Calculated properties

At the PBEsol level, cubic BiPtSe (space group P213) shows a volumetric mass density of 11.99 g/cm3 and a total density of states (TDOS) at EF of 0.46 per eV per atom. According to r2SCAN+rVV10, trigonal GdIn17Se9S9 (space group P3m1) (remark: the magnetic order is undecided) has a magnetization M of 0.19 μB per atom. According to HSE06, RbAc2GaSe5 (space group I4/mcm) (elements: metals) has a minimum anti-site pair energy of 0.66 eV. According to r2SCAN+rVV10, trigonal CuCo2RhTe6 (space group P-31m) has a formation energy of -0.23 eV atom⁻¹. Experimentally, MnCoNiGe (alloy, Fm-3m) has a saturation moment per atom of 1.025 μB (5 K, magnetisation isotherm to 50 kOe). At the r²SCAN level, tetragonal MnCoNiGe (space group P42/mmc) shows a largest atomic magnetic moment of 3.53 Bohr magnetons, a volume magnetization μ0M of 1.33 T, a Fermi-level spin polarization magnitude of 35 % and an energy gain of the FM state over the most stable alternative spin configuration of 107 meV per magnetic atom. According to HSE06, a neutral O vacancy in RbTaTeO6 (space group P4122) has a change in net magnetic moment per vacancy of 0.00 Bohr magnetons. At the r²SCAN level, monoclinic YSc3Hf5Ge8Se24 (space group Cm) shows a bulk modulus B of 30 GPa. According to r²SCAN, cubic YTa26C27 (space group Fm-3m) has a bulk modulus B of 330 GPa. According to r²SCAN, monoclinic Nd3CuO6 (space group P2/m) (remark: 4f moments left out) has a magnetization M of 0.00 μB per atom. According to r²SCAN, hexagonal Zr5CSb3 (space group P63/mcm) has a mean specific surface energy of the Wulff polyhedron of 1.20 J m-2, a relative area of the most exposed facet family in the Wulff construction of 46 %, a flatness of the crystal's equilibrium form of 1, an elongation of the crystal's equilibrium form of 1.05, an ECS sphericity of 0.95 and a nanoparticle formation energy (size 5 nm) of -0.693 eV atom⁻¹. At the PBEsol level, tetragonal Mo7Tc2Pb (space group P4/nmm) shows a volumetric mass density of 10.94 g/cm3, a ΔE vs. competing phases of 68 meV per atom and a total density of states (TDOS) at EF of 0.61 per eV per atom. According to r²SCAN, PbB2O4 (space group Pbcn) has a bulk modulus B of 57 GPa. According to r2SCANh, rhombohedral Ca2PbSn(SO4)6 (space group R3) has a calculated smallest direct band-gap energy Eg,dir of 2.86 eV, a calculated band gap with SOC of 2.85 eV, a volumetric mass density of 3.23 g/cm3 and a ΔE vs. competing phases of 26 meV per atom. When MoO3 (α, orthorhombic, Pnma) is measured, the optical gap is 3.1 eV (powder, 298 K, approximate, UV-Vis diffuse reflectance). At the HSE06 level, hexagonal MoO3 (space group P63/m) shows a calculated energy band gap of 4.32 eV. According to HSE06, tetragonal Ca2ThMoO4(AsO4)(PO4) (space group I41md) has a calculated energy band gap of 5.61 eV. According to HSE06, orthorhombic Ca3GeS4 (space group Pmn21) has a volume of 23.1 A^3/atom. According to r²SCAN, monoclinic OsSbO4 (space group C2/c) has a magnetization M of 0.00 μB per atom. According to r²SCAN, the hexagonal ThC(10-12) surface (space group P63/mmc) has a vacuum work function of 2.97 eV. According to r²SCAN, tetragonal KLaFe2Co2As4 (space group P-4m2) has a bulk modulus B of 51 GPa. At the r²SCAN level, orthorhombic KMoO3 (space group Cmmm) shows a shear modulus of 54 GPa and a modulus of elasticity in tension of 139 GPa. At the r²SCAN level, an isolated Cu impurity in monoclinic ScTi5N6 (space group C2/m) shows a solution enthalpy ΔH_sol of copper of 1.61 eV, a solution energy of Cu at the solubility limit of 1.61 eV, a ΔV per Cu atom of -2.4 Å³ and a ΔH_sol(saturation) − ΔH_sol(elemental reference) of 0.00 eV. According to r2SCAN+rVV10, In4SeS4 (space group Cm) has a volumetric mass density of 4.95 g/cm3, a ΔE vs. competing phases of 29 meV per atom and a cohesive energy of the solid of 3.55 eV atom⁻¹. According to r²SCAN, orthorhombic SrNb2O4 (space group Pmm2) has a magnetization M of 0.00 μB per atom. At the r²SCAN level, triclinic MgSc5Nb6O24 (space group P-1) shows a volume of 11.7 A^3/atom. At the r2SCAN+U level, cubic CeNi16Si7O32 (space group P-43m) shows a bulk modulus B of 209 GPa. At the r²SCAN level, Na2Ti6C3O6 (space group C2/m) shows a volume of 11.1 A^3/atom. According to r²SCAN, orthorhombic LuAlO3 (space group Pnma) has a r2SCAN full-QHA average linear CTE at 300 K of 7.3 10⁻⁶/K and an absolute ratio of negative- to positive-Grüneisen mode contributions to thermal expansion at 300 K, calculated with r²SCAN of 0.00 %. According to r²SCAN, Lu8Zr7N6 (space group R-3m) has a shear modulus of 65 GPa and a modulus of elasticity in tension of 163 GPa. According to r2SCAN+rVV10, triclinic La23EuCu23ZnBi32 (space group P1) (remark: the magnetic order is undecided) has a magnetization M of 0.09 μB per atom. According to r²SCAN, hexagonal MgHfB4 (space group P6/mmm) has a bulk modulus B of 189 GPa. At the HSE06 level, hexagonal AgB3O5 (space group P-62c) shows a calculated energy band gap of 4.32 eV. According to r²SCAN, tetragonal SrAcMgAsO6 (space group P4/nmm) has a volume of 11.9 A^3/atom.